Calculated properties

Formula	Symmetry	Case	experiment	Method	Remark	Result
CrBeN2	No. 194	-	-	MACE-MPA-0 (machine-learned potential)	-	elastic constant C44 70.00 GPa; Voigt-Reuss-Hill Poisson ratio ν_VRH 0.342; longitudinal wave velocity of the polycrystalline aggregate 8.980 km/s; polycrystalline shear wave velocity 4.400 km/s; θ_D from elastic constants 759.2 K
Ag	Fm-3m	-	C44 46 GPa (single crystal, 300 K)	GGA-PBEsol	-	elastic constant C44 53.18 GPa
PbZnSSe	P3m1	-	-	GGA-PBEsol	-	elastic constant C44 -24.24 GPa
PbSnSi6	No. 160	-	-	GFN1-xTB (tight binding)	-	elastic constant C44 13.75 GPa; Voigt-Reuss-Hill Poisson ratio ν_VRH 0.369; longitudinal wave velocity of the polycrystalline aggregate 3.920 km/s; polycrystalline shear wave velocity 1.784 km/s; θ_D from elastic constants 205.8 K
TaNbC2	P3m1	-	-	MACE-MPA-0 (machine-learned potential)	-	elastic constant C44 140.0 GPa; Voigt-Reuss-Hill Poisson ratio ν_VRH 0.305; longitudinal wave velocity of the polycrystalline aggregate 7.040 km/s; polycrystalline shear wave velocity 3.727 km/s; θ_D from elastic constants 553.5 K
PbGe2C3	No. 156	-	-	PET-OMat-S (machine-learned potential)	-	elastic constant C44 82.61 GPa; Voigt-Reuss-Hill Poisson ratio ν_VRH 0.208; longitudinal wave velocity of the polycrystalline aggregate 5.857 km/s; polycrystalline shear wave velocity 3.556 km/s; θ_D from elastic constants 481.5 K
HfNbN2	P-6m2	-	-	SevenNet-l3i5 (machine-learned potential)	-	elastic constant C44 116.4 GPa; Voigt-Reuss-Hill Poisson ratio ν_VRH 0.276; longitudinal wave velocity of the polycrystalline aggregate 6.230 km/s; polycrystalline shear wave velocity 3.463 km/s; θ_D from elastic constants 510.1 K
Zr2MgN3Cl	No. 123	-	-	GGA-PBEsol	-	elastic constant C44 28.29 GPa; Voigt-Reuss-Hill Poisson ratio ν_VRH 0.303
rock-salt HfN	Fm-3m	-	C44 150 GPa (295 K, neutron scattering), Poisson's ratio 0.25 (cubic), Debye temperature 291 K (NaCl type, 298 K, diffraction, X-ray Debye-Waller factors)	LDA	-	elastic constant C44 127.1 GPa; Voigt-Reuss-Hill Poisson ratio ν_VRH 0.259; longitudinal wave velocity of the polycrystalline aggregate 6.167 km/s; polycrystalline shear wave velocity 3.515 km/s; θ_D from elastic constants 521.0 K
In2AsSb	P-4m2	-	-	r²SCAN	-	elastic constant C44 32.32 GPa; Voigt-Reuss-Hill Poisson ratio ν_VRH 0.285; empirically estimated Vickers hardness 3.755 GPa; longitudinal wave velocity of the polycrystalline aggregate 3.856 km/s; polycrystalline shear wave velocity 2.113 km/s; θ_D from elastic constants 221.4 K
ZnSe	No. 186	on the lattice of ZnS	-	Stillinger-Weber (force field)	-	elastic constant C44 66.16 GPa
ZnMg6S7	No. 119	-	-	MACE-MPA-0 (machine-learned potential)	-	elastic constant C44 29.10 GPa
Cu2InAlO4	P-3m1	-	-	SevenNet-l3i5 (machine-learned potential)	-	elastic constant C44 27.78 GPa
wurtzite GaP	No. 186	-	GaP (F-43m): longitudinal speed of sound 6.32 km/s (298 K), transverse speed of sound 3.75 km/s, Debye temperature 446 K (300 K); GaP (zincblende, F-43m): Poisson's ratio 0.307, hardness 940 kgf/mm²	PET-MAD-S 1.6+D3(BJ) (machine-learned potential)	-	elastic constant C44 41.48 GPa; Voigt-Reuss-Hill Poisson ratio ν_VRH 0.244; empirically estimated Vickers hardness 7.703 GPa; longitudinal wave velocity of the polycrystalline aggregate 5.991 km/s; polycrystalline shear wave velocity 3.488 km/s; θ_D from elastic constants 424.9 K
ReWO6	No. 123	-	-	PET-MAD-S 1.6 (machine-learned potential)	-	elastic constant C44 67.81 GPa; Voigt-Reuss-Hill Poisson ratio ν_VRH 0.277; longitudinal wave velocity of the polycrystalline aggregate 7.515 km/s; polycrystalline shear wave velocity 4.177 km/s; θ_D from elastic constants 583.0 K
BP	No. 194	-	BP (F-43m): Poisson's ratio 0.15 (polycrystal, derived from nanoindentation modulus and X-ray bulk modulus)	rev-vdW-DF2	-	elastic constant C44 7.78 GPa; Voigt-Reuss-Hill Poisson ratio ν_VRH 0.227
Al2NP	P3m1	-	-	r²SCAN	doubtful	elastic constant C44 59.03 GPa; Voigt-Reuss-Hill Poisson ratio ν_VRH 0.276; empirically estimated Vickers hardness 9.808 GPa; longitudinal wave velocity of the polycrystalline aggregate 8.736 km/s; polycrystalline shear wave velocity 4.860 km/s; θ_D from elastic constants 654.3 K
simple cubic Ge	Pm-3m	-	Ge (Fd-3m): Poisson's ratio 0.28, longitudinal speed of sound 5400 m/s (low frequency); Ge (cubic, Fd-3m): transverse speed of sound 3.2 km/s; Ge (phase not stated): Debye temperature 374 K (listed as high-temperature value)	GGA-PBE	-	elastic constant C44 11.56 GPa; Voigt-Reuss-Hill Poisson ratio ν_VRH 0.345; longitudinal wave velocity of the polycrystalline aggregate 4.065 km/s; polycrystalline shear wave velocity 1.976 km/s; θ_D from elastic constants 244.1 K
ordered TiW0.5Mo0.5Al6	No. 139	-	-	PET-MAD-S 1.6 (machine-learned potential)	-	elastic constant C44 101.1 GPa
Ti6FeTeS	P-6	-	-	PET-OMat-S (machine-learned potential)	-	elastic constant C44 63.86 GPa; Voigt-Reuss-Hill Poisson ratio ν_VRH 0.315; longitudinal wave velocity of the polycrystalline aggregate 5.866 km/s; polycrystalline shear wave velocity 3.049 km/s; θ_D from elastic constants 403.5 K
CuAg2Ni3	No. 156	-	-	EAM (force field)	-	elastic constant C44 28.71 GPa; Voigt-Reuss-Hill Poisson ratio ν_VRH 0.372; longitudinal wave velocity of the polycrystalline aggregate 4.165 km/s; polycrystalline shear wave velocity 1.878 km/s; θ_D from elastic constants 264.0 K
ordered Ba0.5Sr0.5TaO3	No. 123	-	-	MACE-MPA-0 (machine-learned potential)	-	elastic constant C44 51.79 GPa; Voigt-Reuss-Hill Poisson ratio ν_VRH 0.317; longitudinal wave velocity of the polycrystalline aggregate 5.682 km/s; polycrystalline shear wave velocity 2.941 km/s; θ_D from elastic constants 409.2 K
SnMgN2	No. 156	-	-	GGA-PBEsol	-	elastic constant C44 47.98 GPa; Voigt-Reuss-Hill Poisson ratio ν_VRH 0.298; longitudinal wave velocity of the polycrystalline aggregate 6.267 km/s; polycrystalline shear wave velocity 3.363 km/s; θ_D from elastic constants 463.9 K
wurtzite HgTe	-	on the lattice of CdTe	unstrained HgTe (F-43m): Poisson's ratio 0.344 (isotropic average of measured elastic constants), longitudinal speed of sound 2.76 km/s (298 K); unstrained HgTe (zincblende, F-43m): Debye temperature 143 K (T → 0 limit, from elastic constants, ultrasonic pulse superposition)	LDA	doubtful	elastic constant C44 11.48 GPa; Voigt-Reuss-Hill Poisson ratio ν_VRH 0.379; longitudinal wave velocity of the polycrystalline aggregate 2.877 km/s; polycrystalline shear wave velocity 1.271 km/s; θ_D from elastic constants 133.0 K